Simulation summary

crystal  symmetry  system  functional  remark  result  expt.
CoPd2CuSn4  P3m1, #156  -  AM05  -  density of states within about 0.2 eV of the Fermi level 0.576 states/eV per atom  -
FrCrS2  R-3m, #166  tetrahedral magnetic structure  HSE06  -  net moment 0.00 μB per atom  -
MgK2SiSe4  I-42m, #121  -  CAM-B3LYP  -  volume 31.6 Å³ per atom  -
Pt2Co2GeSi3  Pm, #6  -  PET-OMAD-S (machine-learned potential)  -  volume 13.3 Å³ per atom  -
Ti2InGe  P4/mmm, #123  -  PBEsol  -  density of states within about 0.2 eV of the Fermi level 0.519 states/eV per atom; mean Fermi velocity 3.857 10⁵ m/s  -
In3AlP3As  P3m1, #156  -2.25% biaxial strain parallel to (0001)  PBEsol  -  hole mass (harmonic mean over directions) 0.155 m_e; energy relative to the unstrained cell 11.57 meV/atom; mean in-plane stress, positive in tension -3.403 GPa  -
HfNb3Co8Ru4  Pm-3m, #221  -  rMS-RPBEl  -  density of states within about 0.4 eV of the Fermi level 1.096 states/eV per atom; spin polarisation near the Fermi level -23.36 %; largest spin moment on one atom 1.539 μB  -
A15 V3Sn  Pm-3n  -3.6% uniaxial strain along [111], other dimensions held  r²SCAN  -  theoretical band gap 0.00 eV  unstrained V3Sn (Pm-3n): band gap 0 eV (a metal, no gap)
Gd3HfO  P-4m2, #115  -  HSE06  -  net moment 0.00 μB per atom  -
Ca2Ni3PdGe2P2  C2, #5  -  PBEsol  -  volume 15.6 Å³ per atom  -
Pt5Cu7  Cm, #8  in the Pt5Pd7 lattice  r²SCAN  -  density of states within about 0.4 eV of the Fermi level 0.662 states/eV per atom  -
La2NiGaO6  C2/m  spins ferromagnetic  GAM  -  largest spin moment on one atom 0.762 μB  -
AgCuAl2S4  I-42m, #121  +1.5% biaxial strain parallel to (001)  HSE06  -  lattice constant a 5.373 Å; lattice constant c 11.14 Å; density 3.651 g/cm³; mean distance to the nearest neighbour 2.323 Å; shortest distance from Al to its first shell of neighbours 2.286 Å; longest distance from Al to its first shell of neighbours 2.286 Å  -
Sc2Fe2Al  Immm, #71  -  PBEsol  -  energy of formation -0.28 eV per atom  -
Pt4Ni5  I4/mmm  -  PBEsol  -  energy of formation -0.06 eV per atom  -
K3AuS2  R32, #155  -  SG4  -  energy of formation -0.69 eV per atom  -
RbMgAgTe2  Cmme, #67  -  r²SCAN  doubtful  mean electron mass 0.34 electron masses  -
Cr6GaP  Pm-3, #200  -  AM05  doubtful: it includes the strain energy of another functional's geometry  energy of formation -0.27 eV per atom  -
Tm2O2Se  P-3m1  -  r²SCAN  -  density of states within about 0.2 eV of the Fermi level 0.782 states/eV per atom; spin polarisation near the Fermi level -89.72 %; largest spin moment on one atom 1.857 μB  -
RbAlF4  P4/mbm, #127  -  PBEsol  -  theoretical band gap 7.07 eV  -
SrCu4Sn2  I4/mcm, #140  +2.4% biaxial strain parallel to (001)  PBEsol  doubtful  energy relative to the unstrained cell 8.789 meV/atom  -
VSnS4  I-4, #82  -  PET-OMat-S (machine-learned potential)  -  lowest optical phonon at the zone centre (negative if imaginary) 62.52 cm⁻¹  -
Pb2CoPO6  Fm-3m, #225  -  vdW-DF2  -  net moment 0.40 μB per atom  -
Sc2GeTe  P-3m1, #164  -  BEEF-vdW  doubtful: it includes the strain energy of another functional's geometry  energy relative to the P63/mmc order 138.7 meV/atom  -
BaAgLiSe2  Cmme  -  HSE06  -  bulk modulus 41 GPa  -
B2 WMo  -  +2% biaxial strain parallel to (001)  optB88-vdW  -  volume 16.3 Å³ per atom  -
SnSO3  P21/m  -  HSE06@PBE  -  theoretical band gap 3.92 eV  -
Au7Zn2  P-31m  -  SevenNet-l3i5 (machine-learned potential)  -  bulk modulus 117 GPa  -
La4Ge2SSe  Imma, #74  Imma-type order, 62% pairs of dissimilar atoms  PBEsol  -  transverse speed of sound in a polycrystal 2.386 km/s; elastic Debye temperature 261.6 K  -
Li9BiSb2  Immm, #71  +1.5% biaxial strain parallel to (001)  HSE06  -  energy relative to the unstrained cell 2.174 meV/atom; mean in-plane stress, positive in tension 1.268 GPa  -
TlCu2InCl6  R-3, #148  -  PET-OMat-S (machine-learned potential)  -  volume 28.7 Å³ per atom  -
Mo2NbTe6  C2/m, #12  in the Mo2VTe6 lattice  rev-vdW-DF2  -  net moment 0.02 μB per atom  -